DFT results

In6Al, (100)-oriented film, approx. thickness 12 Å, Mg instead of the outermost In | GGA-PBEsol | work function 3.34 eV
CuAl3 (C2/m), (010)-oriented surface, d_slab = 7.0 Å | GGA-PBEsol | work function 4.24 eV
HfMoN2 (P-6m2), (11-20)-oriented surface, d_slab = 7.4 Å | r²SCAN | work function 3.98 eV
LiAuO (I4/mmm), (100)-oriented surface, d_slab = 9.2 Å | GGA-PBE | work function 5.93 eV
Ni2Ga3 (P-3m1), (0001) surface, 14.8 Å film | GGA-PBE | work function 4.45 eV
ZrSnS4 (P2/m), sheet, 4 layers | DFT-LDA | work function 6.63 eV
Co2PdNi2 (I4mm), (110)-oriented surface, d_slab = 7.1 Å | DFT-LDA | work function 5.20 eV
TiPI (P3m1), nanosheet, number of layers: 2 | DFT-LDA (remark: doubtful) | work function 3.91 eV
RuIr5 (C2/m), (010)-oriented surface, d_slab = 8.1 Å | DFT-LDA | work function 5.31 eV
rutile VO2 (P42/mnm), (100)-oriented surface, d_slab = 4.5 Å | vdW-DF2 | work function 5.68 eV [experiment: VO2 (P21/c): work function 4.81 eV]
YNi2B2C (I4/mmm), (100)-oriented surface, d_slab = 5.3 Å | r²SCAN | work function 4.08 eV
W2FeB2 (Immm), (100)-oriented surface, d_slab = 9.5 Å | GGA-PBE (remark: doubtful) | work function 4.67 eV
3R-TaS2, nanosheet, 1 layer thick | MS2 | work function 6.09 eV [experiment: TaS2 (P63/mmc): work function 5.6 eV]
LiCdPtSn (F-43m), (110) surface, 9.2 Å film | r2SCAN+rVV10 (remark: doubtful) | work function 4.08 eV
Pt2Al3, (10-10)-oriented film, thickness ≈ 11 Å | GGA-PBEsol | work function 4.79 eV
face-centered cubic Al, (110)-oriented surface, d_slab = 8.5 Å | GGA-PBE | work function 3.91 eV [experiment: work function 4.45 eV (single crystal, (110) face, photoemission)]